Computed values

Crystal	Symmetry	Case	Functional	Remark	Result	lab value
AgAuZr₂	Pmmm	-	hybrid DFT (HSE06)	doubtful: it relaxed to a cell whose proportions differ from the given one's by over 8%	ΔHf -0.22 eV per atom	-
layered antiperovskite Li₇O₂Br₃	-	-	DFT (r2SCAN)	without LO-TO splitting	highest Γ-point phonon frequency 597 cm⁻¹	-
ordered ScBr₂I₀.₅Cl₀.₅	Cm	-	vdW-DF3-opt1	-	V/N 30.3 Å³ per atom	-
Ti₂N₂O	I4/mmm	-	hybrid DFT (HSE06)	without LO-TO splitting	highest Γ-point phonon frequency 783 cm⁻¹	-
AgPdO₂	Pmmm	biaxially strained by +2% in the (001) plane	LAK	-	average DOS within approximately ±0.2 eV of the Fermi level 0.399 states/eV per atom; Fermi velocity averaged over the Fermi surface 3.319 10⁵ m/s; E(ε) − E(0) 5.005 meV/atom; mean in-plane normal stress in the tension-positive convention 3.050 GPa	-
ordered CsCaP₀.₅As₀.₅	P4mm	-	DFT (r2SCAN)	-	V/N 36.0 Å³ per atom	-
Al₂Sr₃As₃P	C2	-	DFT (LDA)	doubtful: it includes the strain energy of another functional's geometry	E_mix (ref. Sr₃Al₂P₄ and Sr₃Al₂As₄, both C2/c) -6.937 meV/atom	-
Ti₃Si	Pm-3m	-	hybrid DFT (HSE06)	-	calculated Eg 0.00 eV	-
PtTaSe₃Te	Cm	-3.6% equibiaxial strain in (100), other strain components zero	r²SCAN+D3(BJ)	without LO-TO splitting	highest Γ-point phonon frequency 268 cm⁻¹	-
Zr₃Mg	I4/mmm	biaxially strained by -0.75% in the (001) plane	DFT (r2SCAN)	without LO-TO splitting	highest Γ-point phonon frequency 273 cm⁻¹	-
AgPtHf	I4mm	-	MACE-MPA-0 (machine-learned potential)	without LO-TO splitting	highest Γ-point phonon frequency 177 cm⁻¹	-
HfTaNbC3	Imm2	-0.5% uniaxial strain along [100]	DFT (r2SCAN)	-	cell parameter a 3.181 angstrom; lattice parameter b 4.527 angstrom; c 9.606 angstrom; ρ 11.72 g/cm³; average nearest-neighbor distance 2.245 angstrom; shortest Ta–neighbor distance in the first coordination shell 2.230 angstrom	-
MoHf₂	I4/mmm	-	LDA (VWN)	-	average DOS within approximately ±0.2 eV of the Fermi level 1.441 states/eV per atom; Fermi velocity averaged over the Fermi surface 3.189 10⁵ m/s	-
GaIr₂Mn	P4/mmm	-	DFT (r2SCAN)	-	cell parameter a 4.253 angstrom; c 3.052 angstrom; ρ 15.31 g/cm³; average nearest-neighbor distance 2.617 angstrom	-
Sr2Ca4TeSe5	C2	-	DFT (r2SCAN)	-	low-frequency dielectric constant 11.6	-
B₃PAsSb	P3m1	external pressure of 2 GPa	DFT (r2SCAN)	-	cell parameter a 3.425 angstrom; c 8.420 angstrom; ρ 5.050 g/cm³; average nearest-neighbor distance 2.039 angstrom; shortest B–neighbor distance in the first coordination shell 1.919 angstrom; maximum first-shell bond length around boron 2.270 angstrom	-
NaCl-type GaN	-	+1% [001] uniaxial strain	rSCAN	-	V/N 9.5 Å³ per atom	unstrained GaN (P63mc): volume 11.52 Å³/atom (diffraction)
Al₃B₃As₄Sb₂	P3m1	biaxially strained by +1.5% in the (0001) plane	DFT (PBEsol)	-	minimum optical phonon frequency ω_min at the Γ point (imaginary modes negative) 39.75 cm⁻¹	-
Cs₄H₄TeSSe₂	Cm	-	rMS-RPBEl	doubtful: it relaxed to a cell whose proportions differ from the given one's by over 8%	V/N 41.6 Å³ per atom	-
YSrBaAsO₆	F-43m	-	MS-B86bl	-	CBM effective mass 0.52 mₑ	-
BaAgGa3	I4mm	-	PET-OMAD-S (machine-learned potential)	-	bulk modulus B 54 GPa	-
In4Al2As3Sb3	P3m1	-	MACE-MPA-0 (machine-learned potential)	-	V/N 30.8 Å³ per atom	-
Pt₂HfO₆	P-31m	-	SCAN	-	V/N 11.2 Å³ per atom	-
B₅P₂AsBi₂	C2	external pressure of 5 GPa	LC-ωPBE	-	calculated Eg^dir 6.311 eV	-